Simulation summary

Formula	Symmetry	System	expt.	Theory	Remark	Result
Mg3HgTe4	P-43m	+3% uniaxial strain along [001]	-	hybrid DFT (HSE06)	-	theoretical band gap 1.89 eV
NiO6RuSr	No. 149	-	-	DFT (PBEsol)	-	elastic constant C13 65.77 GPa; elastic constant C33 112.8 GPa; elastic constant C44 33.23 GPa; largest spin moment on one atom 0.928 μB; Poisson's ratio (Hill average) 0.368; longitudinal speed of sound in a polycrystal 5.396 km/s
Ga2InP3	No. 156	+1.6% biaxial strain in (0001), no Poisson relaxation	-	DFT (PBEsol)	-	energy relative to the unstrained cell 5.661 meV/atom; mean in-plane stress, positive in tension 2.776 GPa
SnSi5	Imm2	-4.5% uniaxial strain along [001], other dimensions held	-	DFT (r2SCAN)	-	energy relative to the unstrained cell 20.96 meV/atom; uniaxial stress, positive in tension -6.808 GPa
AlZn3	No. 166	+3% biaxial strain parallel to (0001)	-	hybrid DFT (HSE06)	doubtful: differences from other cells or methods may come from unequal k-meshes, smearings or other settings	lowest optical phonon at the zone centre (negative if imaginary) 58.40 cm⁻¹
B20 GeRu	-	-0.5% strain applied along the [110] axis	unstrained GeRu (B20 cubic, P213): band gap 0.15 eV (ceramic, electrical resistivity)	DFT (r2SCAN)	-	theoretical band gap 0.16 eV
Cr2MoRh9	No. 164	-	-	PBEsol+SOC	-	density of states within about 0.4 eV of the Fermi level 0.976 states/eV per atom; largest spin moment on one atom 2.084 μB; largest orbital moment on one atom, in size 0.018 μB
Ruddlesden-Popper barium orthostannate	-	+1.5% strain applied along the [100] axis	unstrained Ba2SnO4 (I4/mmm): volume 16.17 Å³/atom (diffraction)	rigid-ion Morse (force field)	-	volume 16.5 Å³ per atom
Ca2CrO6Sb	No. 12	-	-	HISS	-	volume 11.3 Å³ per atom
Al2TaW	No. 65	-	-	DFT (r2SCAN)	-	density of states within about 0.2 eV of the Fermi level 0.557 states/eV per atom; mean Fermi velocity 5.956 10⁵ m/s; Drude plasma energy (mean over directions) 6.596 eV; resistivity times mean free path, ρλ (mean over directions) 8.226 10⁻¹⁶ Ω m²
Al6NiPtRh4	No. 139	-	-	hybrid DFT (HSE06)	-	theoretical band gap 0.00 eV
CoSiTi	No. 186	-	-	hybrid DFT (HSE06)	-	theoretical band gap 0.00 eV
Cd2Li2PSb	No. 160	-	-	SevenNet-0 (machine-learned potential)	-	bulk modulus 41 GPa
Al3CaFe2	No. 123	-	-	MACE-MPA-0 (machine-learned potential)	-	lowest optical phonon at the zone centre (negative if imaginary) 123.0 cm⁻¹
NbSiTa2	No. 40	+1% biaxial strain parallel to (010)	-	OFR2	-	density of states within about 0.2 eV of the Fermi level 1.069 states/eV per atom; energy relative to the unstrained cell 2.634 meV/atom; mean in-plane stress, positive in tension 2.896 GPa
InS	Pnnm	-	a = 4.451, b = 10.65, c = 3.946 Å (orthorhombic, single crystal, 275 K, single-crystal X-ray diffraction, on the paper's own axes), density 5.18 g/cm³	DFT (r2SCAN)	-	lattice constant a 4.707 Å; lattice constant b 10.66 Å; lattice constant c 3.963 Å; density 4.907 g/cm³; mean distance to the nearest neighbour 2.525 Å
O4SbSc	No. 12	-	-	DFT (PBEsol)	without LO-TO splitting	highest zone-center phonon 838 cm⁻¹
Al2IrRu2Ti	No. 65	-	-	DFT (PBEsol)	without LO-TO splitting	highest zone-center phonon 363 cm⁻¹
Al3Cu4Mo	No. 123	-	-	vdW-DF-cx	doubtful: it includes the strain energy of another functional's geometry	formation energy -0.06 eV per atom
BaCaCu2Zn2	No. 164	-	-	r2SCAN+SOC	-	density of states within about 0.2 eV of the Fermi level 0.590 states/eV per atom
MgO3Pt	No. 161	-	-	DFT (r2SCAN)	-	hole mass (harmonic mean over directions) 1.707 m_e
InAlAsSb	Pmm2	at 0.5 GPa	-	r2SCAN-L	-	volume 28.5 Å³ per atom
Ge4HfTa4Ti2Zr	No. 38	pressurized to 8 GPa	-	DFT (r2SCAN)	-	longest distance from Ge to its first shell of neighbours 2.759 Å; change in volume -4.492 %
HfPt3Sc2	No. 71	-	-	DFT (r2SCAN)	-	lowest optical phonon at the zone centre (negative if imaginary) 68.98 cm⁻¹
BaLaSi2Zn2	No. 164	-	-	DFT-LDA	-	density of states within about 0.2 eV of the Fermi level 0.617 states/eV per atom
ordered Ge0.2Si0.8	No. 12	-	-	evGW0@r2SCAN	-	theoretical smallest direct gap 1.465 eV
Cu3Sn	No. 139	-	-	DFT (PBEsol)	without LO-TO splitting	highest zone-center phonon 208 cm⁻¹
Ca2Mg3Pd	No. 166	-	-	DFT (r2SCAN)	-	formation energy -0.29 eV per atom
A15 AuTa3	-	-	-	PET-OMAD-S (machine-learned potential)	-	longitudinal speed of sound in a polycrystal 4.013 km/s; transverse speed of sound in a polycrystal 1.957 km/s; elastic Debye temperature 253.0 K
FeHf4Ni	No. 123	-	-	hybrid DFT (HSE06)	-	lowest optical phonon at the zone centre (negative if imaginary) 52.50 cm⁻¹
AuTa	No. 129	+2.4% strain applied along the [100] axis	-	hybrid DFT (HSE06)	-	theoretical band gap 0.00 eV
K2O (potassium oxide)	No. 62	-	-	DFT (PBEsol)	-	bulk modulus 26 GPa